First-principles data

Cu2GeSe3 (No. 8) by r²SCAN → density of states within about 0.4 eV of the Fermi level 0.381 states/eV per atom
ZrHf3Si4 (Pm) by PBE → volume 17.4 Å³/atom
BN (No. 187) by vdW-DF-cx → volume 8.7 Å³/atom [expt.: BN (F-43m): volume 5.91 Å³/atom (diffraction)]
BiSbSeTe2, sheet, -1.5% uniaxial strain along a shortest lattice vector by PET-OMat-S (machine-learned potential) → energy relative to the unstrained cell 1.113 meV/atom, uniaxial stress, positive in tension -0.765 N/m
TiMo2S6, sheet by PBEsol → work function 5.74 eV
SiSSe (No. 24) by LDA → volume 22.5 Å³/atom
ordered W0.75Mo0.25Se0.5Te1.5 (No. 6) by PBE+D3(BJ) → density of states within about 0.4 eV of the Fermi level 0.310 states/eV per atom
HfSiC2 (No. 186) by MACE-MPA-0 (machine-learned potential) (remark: doubtful: it relaxed to a cell whose proportions differ from the given one's by over 8%) → volume 13.0 Å³/atom